formula	symmetry	system	theory	remark	result	lab value
tetragonal BN	I-4m2	neutral point defect V_B, under -2% of biaxial strain in the (001) plane, 32-atom cell, N-rich	PET-OMat-S (machine-learned potential)	-	formation enthalpy 5.78 eV	-
rock-salt CsCl	Fm-3m	neutral point defect V_Cs, 32-atom cell	r²SCAN	doubtful	net spin magnetisation per cell 0.989 Bohr magnetons	-
trigonal TiCo6Si3Ge3	P3m1	-	rSCAN	-	DOS within ~0.4 eV of E_F 0.540 states/eV per atom; spin polarization around the Fermi energy -3.12 %; max. atomic spin moment m_s 0.421 Bohr magnetons	-
trigonal ZrSeTe	P3m1	freestanding sheet, 1 layer	PBE+D3(BJ)	-	DOS within ~0.2 eV of E_F 0.263 states/eV per atom	-
orthorhombic WTe2	Pmn2_1	freestanding sheet, 1 layer	r²SCAN	doubtful	WF 4.44 eV	WTe2 (Pmn21): work function = 4.9 eV ((001) face, laser ARPES)
dhcp Al	P6_3/mmc	neutral point defect Al_i, 48-atom cell	AM05	doubtful	DOS within ~0.4 eV of E_F 0.426 states/eV per atom	-
Mg4ZnO5	Immm	(001) surface, 22.4 Å film	RPBE	-	electron affinity (EA) 2.06 eV	-
tetragonal PrAg2Si2	I4/mmm	-	r²SCAN	-	DOS within ~0.2 eV of E_F 0.456 states/eV per atom; spin polarization around the Fermi energy 43.08 %; max. atomic spin moment m_s 2.026 Bohr magnetons	-
rhombohedral GeBiSbTe4	R3m	-	LDA	-	E_form -0.12 eV/atom	-
tetragonal PdNiGe	P4/nmm	(001) surface plane, 12.4 Å film	GGA-PBEsol	-	nearest-neighbor distance averaged over all atoms 2.415 Å; distance between the top and bottom atomic planes of the slab 10.28 Å; min. internuclear distance 2.352 Å	-
hexagonal Cs3OCl	P6_3/mmc	-	GGA-PBE	-	C11 18.29 GPa; C12 6.44 GPa; C13 3.22 GPa; C33 25.65 GPa; C44 -3.27 GPa; highest Gamma-point phonon wavenumber of the calculated cell 312.7 cm-1	-
orthorhombic Re2AlB2	Cmmm	(110) surface plane, 11.7 Å film	r²SCAN	-	surface energy 2.98 J/m2	-
orthorhombic Ga2AlNP2	Imm2	-	GGA-PBEsol	-	lowest zone-center optical phonon frequency (negative if imaginary) 89.52 cm-1	-
orthorhombic ordered Ga0.8Al0.2Sb	Imm2	(100) surface plane, 4.3 Å film	GGA-PBEsol	-	electron affinity (EA) 3.89 eV	-
rhombohedral PtCoOSe	R3m	(11-20) surface plane, 7.7 Å film	GGA-PBEsol	-	WF 4.95 eV	-
monoclinic SnGeSi2O8	C2	neutral point defect V_O (site 3 of 4), 24-atom cell	GGA-PBEsol	-	displacement d_max of the most displaced host atom 0.483 Å	-
hexagonal MgS	P6_3mc	point defect Al_Mg (site 4 of 4), 1 in 24	r²SCAN	doubtful	net spin magnetisation per cell 0.408 Bohr magnetons; max. atomic spin moment m_s 0.042 Bohr magnetons	-
orthorhombic ZrGeO4	Pmn2_1	point defect Bi_Zr, 1 in 4	r²SCAN	-	unit cell dimension a 3.120 Å; unit cell dimension b 9.430 Å; c-axis lattice parameter 4.637 Å; avg. dopant–NN distance (6 neighbors) 2.194 Å; relative change in mean atomic volume 2.343 %	-
monoclinic ScIn5Y2N8	Pm	-	r²SCAN	-	average distance d_avg from Sc to the 6 nearest atoms 2.303 Å; average distance d_avg from In to the 6 nearest atoms 2.349 Å	-
Mo2S3Se	P3m1	As substituting for S (site 1 of 3), 1 in 12	PBE+D3(BJ)	-	unit cell dimension a 3.197 Å; c-axis lattice parameter 12.03 Å; avg. dopant–NN distance (3 neighbors) 2.529 Å; relative change in mean atomic volume -0.428 %	-
trigonal WSnS2Se2	P3m1	W-site vanadium, 1 in 4	PBE+D3(BJ)	-	unit cell dimension a 3.434 Å; c-axis lattice parameter 12.08 Å; avg. dopant–NN distance (6 neighbors) 2.480 Å; relative change in mean atomic volume -1.366 %	-
Pt4S2SbSe5	P3m1	far pair	PBE+D3(BJ)	-	unit cell dimension a 7.513 Å; c-axis lattice parameter 9.569 Å; closest separation of the Sb atom pair 4.782 Å	-
FeB-type TiSi	-	(001) surface plane, 10.0 Å film	BLYP	-	DOS within ~0.2 eV of E_F 0.889 states/eV per atom	-
Ge2SbGaTe5	P3m1	In substituting for Ge (site 1 of 2), 25% In	GGA-PBE	-	DOS within ~0.4 eV of E_F 0.309 states/eV per atom	-
monoclinic WSeTe	Cm	-	HSE	-	computed widest DOS gap near the Fermi level E_F 1.220 eV; computed energy separation between the highest filled and lowest empty states 1.220 eV	-
cubic Ba4TiSn3O12	Im-3m	-	GGA-PBE	-	conduction-band effective mass 0.30 mₑ	-
hexagonal SrFCl	P6_3/mmc	(11-20) surface plane, 4.1 Å film	HSE06@PBE	-	computed minimum direct band gap 7.202 eV	-
rhombohedral CoNi	R-3m	(10-10) surface plane, 4.2 Å film	GGA-PBEsol	-	nearest-neighbor distance averaged over all atoms 2.344 Å; distance between the top and bottom atomic planes of the slab 3.207 Å; min. internuclear distance 2.323 Å	-
B2 NiMn	Pm-3m	-	vdW-DF2	doubtful	mean Fermi speed 3.349 10⁵ m/s	-
HfSn2	-	(0001) thin film, about 13 Å thick, with Pb for the outermost Sn	GGA-PBE	-	nearest-neighbor distance averaged over all atoms 2.970 Å; vertical distance between the top and bottom atoms 10.90 Å; substituent–host nearest-neighbor distance in the film 3.204 Å	-
NbSiC2	R3m	-	SevenNet-l3i5 (machine-learned potential)	-	G_H 66.93 GPa; Hill-averaged Young's modulus 179.7 GPa; C11 308.8 GPa; C12 127.3 GPa; C13 124.4 GPa; C33 337.4 GPa	-
orthorhombic RuCoNiSi6	Imm2	(100) surface plane, 5.7 Å film	r²SCAN	-	WF 4.90 eV	-